DFT results

| Formula | Symmetry | System | Method | Result | measured |
|---|---|---|---|---|---|
| L12 Al₃Ti | #221 | Pt_Al, site fraction 1/24 | DFT-r2SCAN | lattice parameter a 3.950 Å; mean dopant-site bond length (CN = 12) 2.770 Å; change in average atomic volume -0.500 % | - |
| monoclinic MoTa₃W₂ | #6 | - | DFT-r2SCAN | lattice parameter a 2.832 Å; unit-cell edge length b 4.535 Å; c lattice constant 7.831 Å | - |
| B4P2AsSb | P-4m2 | S substituting for As, 1 in 8 | DFT-r2SCAN | lattice parameter a 3.364 Å; c lattice constant 9.578 Å; mean dopant-site bond length (CN = 4) 2.033 Å; change in average atomic volume -0.520 % | - |
| tetragonal ordered Zr₀.₆₂₅Ti₀.₃₇₅N | #123 | W_Zr (site 1 of 3), with 20% tungsten | DFT-r2SCAN | lattice parameter a 3.140 Å; c lattice constant 17.73 Å; mean dopant-site bond length (CN = 6) 2.220 Å; change in average atomic volume -2.500 % | - |
| trigonal Al₂AsGa₄Sb₅ | #156 | Bi_Sb (site 3 of 5), site fraction 1/20 | DFT-r2SCAN | lattice parameter a 4.307 Å; c lattice constant 21.05 Å; mean dopant-site bond length (CN = 4) 2.702 Å; change in average atomic volume 0.412 % | - |
| orthorhombic Cu₂S₄SiZn | #42 | - | DFT-r2SCAN | lattice parameter a 7.386 Å; unit-cell edge length b 7.389 Å; c lattice constant 10.48 Å; density ρ 4.050 g cm⁻³; avg. NN distance rNN 2.208 Å; average distance from Si to its 4 nearest neighbors 2.149 Å | Cu2S4SiZn (orthorhombic, Pmn21): density = 3.964 g/cm³ (calculated from X-ray cell) |
| cubic BIr₆Zr₂ | #225 | - | DFT-r2SCAN | lattice parameter a 8.084 Å; density ρ 16.93 g cm⁻³; avg. NN distance rNN 2.258 Å; average distance from Zr to its 12 nearest neighbors 2.859 Å | a = 7.99 Å (powder, X-ray diffraction) |
| monoclinic NiSi₂Zr₂ | #12 | Sb_Si (4-fold site), site fraction 1/12 | DFT-r2SCAN | lattice parameter a 9.870 Å; unit-cell edge length b 3.909 Å; c lattice constant 9.564 Å; mean dopant-site bond length (CN = 4) 2.540 Å; change in average atomic volume 2.049 % | - |
| triclinic Mo₄NiW | #2 | - | DFT-r2SCAN | lattice parameter a 3.173 Å; unit-cell edge length b 5.059 Å; c lattice constant 6.190 Å; density ρ 11.57 g cm⁻³; avg. NN distance rNN 2.648 Å; average distance from Ni to its 14 nearest neighbors 2.861 Å | - |
| rhombohedral InSSbSn | #160 | - | DFT-r2SCAN | lattice parameter a 4.796 Å; c lattice constant 18.59 Å; density ρ 5.211 g cm⁻³; avg. NN distance rNN 2.692 Å; shortest interatomic distance 2.562 Å | - |
| orthorhombic La₂NiZn₃ | #25 | - | DFT-r2SCAN | lattice parameter a 3.842 Å; unit-cell edge length b 4.462 Å; c lattice constant 7.652 Å | - |
| Co2HfSi2 | I4/mmm | - | DFT-r2SCAN | lattice parameter a 3.699 Å; c lattice constant 9.548 Å | - |
| tetragonal Al₄NiPt₃ | #123 | - | DFT-r2SCAN | lattice parameter a 5.939 Å; c lattice constant 3.124 Å | - |
| rhombohedral BaPt₃ | #166 | La_Ba, site fraction 1/8 | DFT-r2SCAN | lattice parameter a 4.582 Å; c lattice constant 16.08 Å; mean dopant-site bond length (CN = 2) 2.779 Å; change in average atomic volume -1.089 % | - |
| orthorhombic BiO₄V | #52 | - | DFT-r2SCAN | lattice parameter a 5.754 Å; unit-cell edge length b 11.06 Å; c lattice constant 4.889 Å | - |
| Mg3PtGa3Ge2 | P-62m | As substituting for Ge, 16.7% As | DFT-r2SCAN | lattice parameter a 6.765 Å; c lattice constant 3.999 Å; mean dopant-site bond length (CN = 9) 2.813 Å; change in average atomic volume 0.055 % | - |
| Y2C3N6 | C2/m | Ag substituting for Y, 1 in 6 | DFT-r2SCAN | lattice parameter a 14.34 Å; unit-cell edge length b 3.783 Å; c lattice constant 5.264 Å; change in average atomic volume 0.812 % | - |
| monoclinic In₂N₇Sc₄Y | #12 | Lu_Sc (site 1 of 2), with 8.33% lutetium | DFT-HSE06 | lattice parameter a 10.69 Å; unit-cell edge length b 3.266 Å; c lattice constant 9.847 Å; mean dopant-site bond length (CN = 6) 2.322 Å; change in average atomic volume 0.864 % | - |
| monoclinic Bi₂LuO₈Y | #5 | - | DFT-HSE06 | lattice parameter a 7.204 Å; unit-cell edge length b 11.06 Å; c lattice constant 5.200 Å; density ρ 8.698 g cm⁻³; avg. NN distance rNN 2.062 Å; lattice angle β of the conventional cell 131.8 deg | - |
| La2OS2 | Ibam | Se substituting for O, 1 in 6 | DFT-r2SCAN | lattice parameter a 6.762 Å; unit-cell edge length b 11.43 Å; c lattice constant 6.210 Å; mean dopant-site bond length (CN = 4) 2.819 Å; change in average atomic volume 6.168 % | - |
| rhombohedral O₂RbTm | #166 | - | DFT-PBEsol | lattice parameter a 3.425 Å; c lattice constant 19.20 Å; density ρ 7.314 g cm⁻³; avg. NN distance rNN 2.422 Å; shortest interatomic distance 2.271 Å | a = 3.44, c = 19.4 Å (diffraction) |
| Pt₂W | - | (010)-oriented film, approximately 8 Å thick | DFT-PBEsol | lattice parameter a 2.759 Å; unit-cell edge length b 8.261 Å; avg. NN distance rNN 2.687 Å; separation of the outermost nuclei along the surface normal 5.856 Å | - |
| tetragonal Ag₂InLa₅ | #140 | - | DFT-r2SCAN | lattice parameter a 8.580 Å; c lattice constant 13.63 Å | - |
| tetragonal Cr₂CuTe₄ | #141 | Bi_Cu, site fraction 1/4 | DFT-r2SCAN | lattice parameter a 8.086 Å; c lattice constant 11.44 Å; mean dopant-site bond length (CN = 4) 2.923 Å; change in average atomic volume 6.303 % | - |
| monoclinic S₅SiY₆ | #12 | Bi_Y (site 1 of 2), site fraction 1/18 | DFT-r2SCAN | lattice parameter a 6.919 Å; unit-cell edge length b 12.01 Å; c lattice constant 6.886 Å; mean dopant-site bond length (CN = 6) 3.124 Å; change in average atomic volume 2.759 % | - |
| PtRh₈ | - | (110)-oriented film, approximately 11 Å thick, {100} in cubic notation | DFT-PBEsol | lattice parameter a 3.794 Å; unit-cell edge length b 11.39 Å; avg. NN distance rNN 2.632 Å; separation of the outermost nuclei along the surface normal 9.362 Å | - |
| tetragonal Ag₄BaLa₃ | #123 | - | DFT-r2SCAN | lattice parameter a 5.499 Å; c lattice constant 7.690 Å | - |
| trigonal Sn₂Sr | #164 | - | DFT-r2SCAN | lattice parameter a 4.582 Å; c lattice constant 5.461 Å | - |
| MgNi2In | P4/mmm | - | DFT-r2SCAN | lattice parameter a 4.236 Å; c lattice constant 3.204 Å | - |
| trigonal C₃MoSiTa | #156 | - | DFT-r2SCAN | lattice parameter a 3.187 Å; c lattice constant 8.451 Å | - |
| AgCuGa4 | P4/mmm | - | DFT-r2SCAN | lattice parameter a 4.077 Å; c lattice constant 6.299 Å; density ρ 7.141 g cm⁻³; avg. NN distance rNN 2.515 Å; shortest interatomic distance 2.482 Å | - |
| Pd5Ag2Te | I4mm | Se substituting for Te, 1 in 4 | DFT-r2SCAN | lattice parameter a 6.763 Å; c lattice constant 5.771 Å; mean dopant-site bond length (CN = 9) 2.747 Å; change in average atomic volume -0.421 % | - |